PBEsol run on HfZr3S8 in P-4m2, at 1.5 GPa finished: lattice constant a = 4.341 Å, lattice constant c = 12.52 Å, density = 4.987 g/cm³, mean distance to the nearest neighbour = 2.526 Å, shortest distance from Hf to its first shell of neighbours = 2.521 Å, longest distance from Hf to its first shell of neighbours = 2.521 Å
PBE run on In2Ga2N3As in Pm, -0.75% uniaxial strain along [100] finished: lattice constant a = 5.820 Å, lattice constant b = 3.590 Å, lattice constant c = 6.295 Å, density = 6.137 g/cm³, mean distance to the nearest neighbour = 2.076 Å, shortest distance from N to its first shell of neighbours = 1.955 Å
PBE+D3(BJ) run on 3R-tungsten(IV) sulfide in R3m, No. 160, pressure: 1.5 GPa finished: lowest optical phonon at the zone centre (negative if imaginary) = 299.4 cm⁻¹, mean electronic relative permittivity = 12.23 [measured: WS2 (3R, R3m) at ambient pressure: electronic permittivity 19 (in the basal plane, 298 K, derived from reflectance at 0.83 um)]
r2SCAN run on Ca3Hf3Cd2C2 in P-4m2, No. 115, (001) biaxial strain, ε∥ = +3%, ε⊥ = 0 finished: mean in-plane stress, positive in tension = 5.172 GPa
LDA run on Mg3Zn5O8 in Imm2, +1.5% biaxial strain in the (010) plane finished: electron effective mass = 0.22 m_e
GFN1-xTB (tight binding) run on BC8 elemental tin finished: volume = 30.0 Å³/atom [measured: Sn (I41/amd): volume 27.06 Å³/atom (298 K, diffraction)]
r2SCAN run on NbV4Si3 in I4/mcm, No. 140, +2.4% biaxial strain parallel to (001) finished: density of states within about 0.4 eV of the Fermi level = 0.708 states/eV per atom, mean in-plane stress, positive in tension = 9.917 GPa
PBE run on BiNbTe2 in P-3m1, No. 164 finished: density of states within about 0.2 eV of the Fermi level = 0.942 states/eV per atom, mean Fermi velocity = 3.318 10⁵ m/s
PBE+D3(BJ) run on PtSSe in P2_1/m, No. 11 finished: density = 9.116 g/cm³, mean distance to the nearest neighbour = 2.433 Å, lattice constant a = 4.770 Å, lattice constant b = 3.675 Å, lattice constant c = 6.361 Å, β of the conventional cell = 90.23 °
PBEsol run on CaCdS2O8 in Amm2, +1.2% uniaxial strain along [100] finished: energy relative to the unstrained cell = 0.611 meV/atom, uniaxial stress, positive in tension = 1.630 GPa
PBE run on AlTaO4 (aluminum orthotantalate) in C2/m, No. 12, under +1.5% shear between [010] and [001] finished: calculated band gap = 4.06 eV
PBEsol run on LaAg3 in R-3m, at 12 GPa finished: density of states within about 0.4 eV of the Fermi level = 0.650 states/eV per atom